Within HSE06 hybrid DFT, Ta substituting for Nb in Nb3Mo4 (R-3) (16.7% Ta) is found to have a DOS near E_F (about ±0.4 eV) of 0.517 states/eV per atom.

A neutral La-on-Ag antisite defect in La₂RhAgBi₄ (P4̄m2, no. 115) (pure-element reservoirs, 32-atom supercell) was studied in BEEF-vdW (remark: doubtful: it includes the strain energy of another functional's geometry), where its formation energy E_f equals -0.3 eV.

A Zr-on-Sc substitution (site 2 of 3) in Sc₃HfC₂Sb₂ (P3m1, no. 156) (1/12 substitution) was studied in r2SCAN+SOC (remark: doubtful: it includes the strain energy of another functional's geometry), where its substitution energy equals 0.0 eV.

Rh₄Pd₃PtO₈ (R3̄m, no. 166) was studied in DFT (PBEsol), where its DOS near E_F (about ±0.4 eV) equals 0.256 states/eV per atom and its enthalpy of mixing ΔH_mix from the R3̄m end members RhPdO₂ and RhPtO₂ equals 0.803 meV atom⁻¹.

Within PET-OMat-S (machine-learned potential), ScZn₂ (P6₃/mmc, no. 194) is found to have a V/N of 17 Å³/atom.

A Zr-on-Hf substitution in HfTaB₄ (P6/mmm, no. 191) (1/4 substitution) was studied in optB88-vdW (remark: doubtful), where its DOS near E_F (about ±0.4 eV) equals 0.242 states/eV per atom.

CaPb3Mo2O10 (Pmm2) was studied in r2SCAN+rVV10, where its ρ equals 5.978 g/cm^3, its average nearest-neighbor distance ⟨d_NN⟩ equals 1.970 Å, its lattice constant a equals 5.686 Å, its cell length b equals 5.890 Å, its cell parameter along the c axis equals 8.406 Å and its average distance from Pb to its 4 nearest neighbors equals 2.379 Å.

An Au-on-Ti substitution in Ti₂Rh (I4/mmm, no. 139) (1/18 substitution) was studied in r2SCAN meta-GGA, where its lattice constant a equals 3.048 Å, its cell parameter along the c axis equals 9.890 Å, its mean distance between the dopant and its 14 nearest neighbours equals 2.947 Å and its change in average atomic volume equals 0.728 %.

Within DFT (PBEsol), cesium tetrafluoroantimonate (C2, no. 5) (remark: without LO-TO splitting) is found to have a top zone-centre optical mode of 490 cm-1.

A (110)-oriented surface of Pt₃Pd₂ (I4/mmm, no. 139) (film thickness 7.8 Å) was studied in r2SCAN meta-GGA, where its average nearest-neighbor distance ⟨d_NN⟩ equals 2.718 Å, its geometric slab thickness excluding atomic radii equals 5.951 Å and its shortest interatomic distance equals 2.678 Å.

Within r2SCAN+D3(BJ), ZrTiVSe₆ (Cm, no. 8) is found to have a DOS near E_F (about ±0.4 eV) of 0.371 states/eV per atom, a degree of spin polarisation around E_F of 59.32 %, a Voigt–Reuss–Hill shear modulus of 14.65 GPa, a Hill Young's modulus E_H of 38.43 GPa, a maximum spin magnetic moment on a single atom of 1.423 Bohr magnetons and an enthalpy of mixing ΔH_mix from the C2/m end members Ti₂VSe₆ and Zr₂VSe₆ of 8.825 meV atom⁻¹.

YFeGe₂ (R3̄m, no. 166) was studied in DFT (PBEsol) (remark: not the ground state), where its aggregate compressional wave velocity V_P equals 4.722 km/s, its S-wave velocity of the polycrystalline material equals 2.400 km/s and its elastic Debye temperature θ_D equals 311.1 K.

A (101̄0)-oriented surface of VIrGa (P6̄2m, no. 189) (film thickness 12.4 Å) was studied in HISS (remark: doubtful: the cells may be in different spin or electronic states, so their differences needn't come from the stated change), where its work function equals 4.5 eV.

Within EAM (force field), Ni3CuAl2 (Cmmm) (remark: doubtful: it relaxed to a cell whose proportions differ from the given one's by over 8%) is found to have a Voigt–Reuss–Hill shear modulus of 23.86 GPa, a Hill Young's modulus E_H of 63.09 GPa, a VRH Poisson's ratio of 0.322, an aggregate compressional wave velocity V_P of 3.816 km/s, a S-wave velocity of the polycrystalline material of 1.956 km/s and an elastic Debye temperature θ_D of 277.2 K.

3R-LiTiS2 (R-3m) was studied in r2SCAN meta-GGA, where its lattice constant a equals 3.464 Å and its cell parameter along the c axis equals 18.39 Å. In the lab, it shows a = 3.53, c = 18.075 Å (3-layer polytype, powder).

CdSiAsP (I2₁2₁2₁, no. 24) was studied in PET-OMAD-S (machine-learned potential), where its enthalpy of mixing ΔH_mix from the I4̄2d end members CdSiP₂ and CdSiAs₂ equals 5.331 meV atom⁻¹.

Within DFT (PBEsol), a neutral Pd vacancy (14-fold site) in MgTi2Pd4Zn (R-3m) (32-atom cell) is found to have a DOS near E_F (about ±0.4 eV) of 0.823 states/eV per atom.

Within DFT (PBEsol), a neutral Si vacancy (site 5 of 11) in Ge4Si11C (Cm) (32-atom cell) is found to have a DOS near E_F (about ±0.4 eV) of 0.180 states/eV per atom.

A vanadium-on-Hf substitution in HfCl₂Br₂ (P2/c, no. 13) (1/6 substitution) was studied in optB88-vdW (remark: doubtful: it includes the strain energy of another functional's geometry), where its substitution energy equals 3.3 eV.

Within r2SCAN meta-GGA, a neutral Cd-site vacancy in Na₆CdGe₂ (C2/m, no. 12) (36-site supercell) is found to have a DOS near E_F (about ±0.4 eV) of 0.334 states/eV per atom.

Within r2SCAN+rVV10, a neutral Li-on-Cu antisite defect in Li₅CuO₄ (C2/m, no. 12) (40-site supercell) is found to have a calculated largest energy gap near the Fermi level of 2.337 eV and a calculated HOMO-LUMO energy gap ΔE_HL of 0.729 eV.

Within DFT (PBEsol), a (112̄0)-oriented surface of Si₃C (P6̄m2, no. 187) (film thickness 8.5 Å) is found to have a surface energy γ of 0.3 J/m².

A (001)-oriented surface of Pd₄Ag (Immm, no. 71) (film thickness 6.9 Å) was studied in N12 (remark: doubtful: it includes the strain energy of another functional's geometry), where its surface energy γ equals 1.7 J/m².

A (010)-oriented surface of W₂CoNi (C2/m, no. 12) (film thickness 5.5 Å) was studied in MACE-MPA-0 (machine-learned potential), where its surface energy γ equals 2.5 J/m².

Within r2SCAN meta-GGA, HfZr₂Ru₃Ge₂Si (Amm2, no. 38) (remark: doubtful: the cell and its end members may not have kept one structure) is found to have an enthalpy of mixing ΔH_mix from the P6̄2m end members Hf₃Ru₃Ge₂Si and Zr₃Ru₃Ge₂Si of 0.195 meV atom⁻¹.

The (110) surface of Sr2PdAg (P4/mmm) (7.9 Å film) was studied in DFT (PBEsol), where its work function equals 2.7 eV.

A neutral Se-site vacancy (site 7 of 7) in MgZn₆Se₇ (R3m, no. 160) (42-site supercell) was studied in HSE06 hybrid DFT, where its calculated largest energy gap near the Fermi level equals 2.425 eV and its calculated HOMO-LUMO energy gap ΔE_HL equals 2.425 eV.

Within r2SCAN meta-GGA, La₃YPtCu₃ (Pmm2, no. 25) is found to have a B_0 of 59 GPa.

Within r2SCAN meta-GGA, BaLaTe₂ (R3̄m, no. 166) is found to have a ΔH_f of -1.9 eV atom⁻¹.

Within DFT (PBEsol), a (0001)-oriented surface of Nb₃Se₄ (P6₃/m, no. 176) (film thickness 6.9 Å) is found to have a work function of 4.4 eV.

In₂Cu₂Hf₂SeS₅ (Pm, no. 6) was studied in HSE06 hybrid DFT (remark: doubtful: it includes the strain energy of another functional's geometry), where its enthalpy of mixing ΔH_mix from the P21/m end members InCuHfSe₃ and InCuHfS₃ equals 8.381 meV atom⁻¹.

Within r2SCAN+D3(BJ)-ATM, In substituting for Al (next to 1 As and 3 Sb) in Al4PAsSb2 (P3m1) (1 in 36) is found to have a substitution energy of 0.5 eV.